First-principles data

cubic ordered ZnS₀.₂₅Se₀.₇₅ (P4̄3m, cubic), under an applied pressure of 4 GPa by mBJ => calculated Eg 3.15 eV
orthorhombic CdAlB₄ (Immm, orthorhombic), cell parameters taken from MgAlB₄ by hybrid DFT (HSE06) => calculated Eg 0.00 eV
tetragonal BeAu₂SiSe₄ (I4̄2m, tetragonal) by DFT (LDA) => calculated Eg 0.00 eV
hexagonal In₂N (P6₃mc, hexagonal), cell parameters taken from Sc₂N by DFT (PBEsol) => calculated Eg 0.00 eV
tetragonal HfTi₂Pt₄Bi₄ (I4̄2m, tetragonal), cell parameters taken from HfTi₂Pt₄Sb₄ by DFT (r2SCAN) => calculated Eg 0.73 eV
hexagonal LuTaP₂ (P6₃/mmc, hexagonal) by HISS => calculated Eg 0.00 eV
monoclinic Au₄SnSiBi₄ (Pm, monoclinic), biaxial ε∥ = -0.75%, (001) plane by hybrid DFT (HSE06) => calculated Eg 0.00 eV
TiW2 (Cmme) by rMS-RPBEl => calculated Eg 0.00 eV
WAlO4 (Cmmm) by HSE03 => calculated Eg 0.00 eV
trigonal Mo₂Pt₂Se₇Te (P3m1, trigonal) by PBEsol+SOC => calculated Eg 0.00 eV
CdHg4STe4 (Imm2), on the lattice of MgHg4STe4 by hybrid DFT (HSE06) => calculated Eg 0.16 eV
CsRb2BiF6 (R3), +1% biaxial strain in the (0001) plane by GAM => calculated Eg 4.78 eV
α-AgAlO₂ by AM05 => calculated Eg 1.49 eV [expt.: optical gap 3.6 eV (powder, diffuse reflectance)]
InAl4N5 (R-3m), at 8 GPa by hybrid DFT (HSE06) => calculated Eg 4.49 eV [expt.: Al0.8In0.2N (alloy, P63mc): band gap 4.24 eV (film, along c, 300 K, spectroscopic ellipsometry)]
monoclinic GeSiCSn (Cc, monoclinic), under an applied pressure of 10 GPa by hybrid DFT (HSE06) => calculated Eg 0.39 eV
Cs4AuBr3 (Cmmm) by DFT (PBEsol) => calculated Eg 3.38 eV
tetragonal SrAlSi (I4₁md, tetragonal), cell parameters taken from SrGaSi by DFT (PBEsol) => calculated Eg 0.00 eV [expt.: unstrained SrAlSi (phase not stated): band gap 0 eV (a metal, no gap)]
rhombohedral Ba₂NiCd (R3m, rhombohedral) by hybrid DFT (HSE06) => calculated Eg 0.00 eV
ZnAlInTiO6 (R3) by hybrid DFT (HSE06) => calculated Eg 4.63 eV
cubic MgS₂ (Pa3̄, cubic), ε_biax = +2% in the (001) plane, all other strains zero by GW (G0W0 from r²SCAN) => calculated Eg 4.32 eV
tetragonal Hf₂AgCu (P4mm, tetragonal) by hybrid DFT (HSE06) => calculated Eg 0.00 eV
W4Ni3 (P6/mmm), on the lattice of Ta4Ni3 by hybrid DFT (HSE06) => calculated Eg 0.00 eV
orthorhombic Ag₂O₃ (Fdd2, orthorhombic), biaxial ε∥ = -1%, (100) plane by hybrid DFT (HSE06) => calculated Eg 1.96 eV
SrCaO2 (P4/mmm) by hybrid DFT (HSE06) => calculated Eg 4.93 eV